Simulation summary

VNbO5 in C2/m; DFT (PBEsol) (remark: doubtful); me*: 0.59 mₑ
MgAlB4 in Immm; DFT (LDA) (remark: doubtful: it includes the strain energy of another functional's geometry); ΔHf: -0.14 eV per atom
CuI₆Ni₂ in C2/m, no. 12, 2D sheet, 2L; r2SCAN+rVV10 (remark: not the ground state); total magnetic moment per atom: 0.46 μB per atom
α-quartz-type CO₂; DFT (PBEsol); average volume per atom: 7.2 Å³/atom; vs measured: CO2 (Pa-3): volume 14.82 Å³/atom (150 K, diffraction)